First-principles data

According to r2SCAN meta-GGA, PtNi2 (C2/m) has an atomic volume of 12.3 Å3/atom. According to PET-OMat-S (machine-learned potential), monoclinic ordered Hf$_{2.5}$Zr$_{3.5}$FeNi (C2) has an atomic volume of 19.3 Å3/atom. According to GGA-PBEsol, Hf₂Zr₃TiFeSe₂ (Cm, no. 8) has an atomic volume of 18.0 Å3/atom. At the r2SCAN meta-GGA level, hexagonal Cr$_{4}$AlGeC$_{2}$ (P$\bar{6}$m2) shows an atomic volume of 11.0 Å3/atom. At the r2SCAN meta-GGA level, SrAu2Ga (P63/mmc) shows an atomic volume of 23.6 Å3/atom. According to SOGGA, CoPTe (Pbca) has an atomic volume of 16.1 Å3/atom. According to r2SCAN meta-GGA, rhombohedral lithium aluminum disulfide (LiAlS$_{2}$) (R3m) has an atomic volume of 17.4 Å3/atom. At the OFR2 level, orthorhombic Zn$_{6}$Se$_{4}$TeS (C222) shows an atomic volume of 22.6 Å3/atom. According to r2SCAN meta-GGA, KN3 (R-3m) has an atomic volume of 20.3 Å3/atom. Experiment gives KN3 (I4/mcm) a volume of 16.62 Å³/atom (diffraction). According to GGA-PBEsol, orthorhombic MoCo$_{5}$Pt$_{6}$ (Immm) has an atomic volume of 13.2 Å3/atom. According to PET-MAD-S 1.6 (machine-learned potential), tetragonal CaScTaIr$_{2}$ (I$\bar{4}$m2) has an atomic volume of 21.0 Å3/atom. At the DFT-LDA level, monoclinic MnSnSe$_{4}$ (C2/m) shows an atomic volume of 22.0 Å3/atom. At the r2SCAN meta-GGA level, triclinic ordered Zn$_{0.25}$Cd$_{0.75}$GeN$_{2}$ (P1) shows an atomic volume of 12.8 Å3/atom. At the r2SCAN meta-GGA level, InAl3As3P (Pm) shows an atomic volume of 23.5 Å3/atom. At the r2SCAN meta-GGA level, orthorhombic La$_{2}$GaAl$_{4}$Si (Amm2) shows an atomic volume of 21.6 Å3/atom. According to PET-MAD-S 1.6 (machine-learned potential), Cs3RbTe2Cl8Br4 (P-4m2) has an atomic volume of 33.7 Å3/atom. According to HSE06 hybrid DFT, trigonal CsHgInCl$_{6}$ (P312) has an atomic volume of 35.0 Å3/atom. According to MACE-MPA-0+D3(BJ) (machine-learned potential), monoclinic ordered MoSe$_{0.5}$S$_{1.5}$ (Pm) has an atomic volume of 18.2 Å3/atom. According to GGA-PBEsol, monoclinic VCr$_{2}$Co$_{3}$Rh$_{2}$ (C2/m) has an atomic volume of 11.5 Å3/atom. According to rev-vdW-DF2, monoclinic BiSb$_{3}$Te$_{6}$ (Pm) has an atomic volume of 33.7 Å3/atom. According to vdW-DF-cx, orthorhombic ordered Hg$_{0.2}$Zn$_{0.8}$S$_{0.6}$Se$_{0.4}$ (Imm2) has an atomic volume of 22.4 Å3/atom. At the r2SCAN meta-GGA level, rhombohedral YRhAl$_{4}$Ge$_{2}$ (R$\bar{3}$m) shows an atomic volume of 19.1 Å3/atom. At the PET-OMat-S (machine-learned potential) level, orthorhombic Zr$_{4}$Nb$_{4}$Bi$_{3}$Sb (Amm2) shows an atomic volume of 22.5 Å3/atom. According to GGA-PBEsol, tetragonal Sc$_{4}$FeGa$_{3}$ (P4/mmm) has an atomic volume of 17.2 Å3/atom.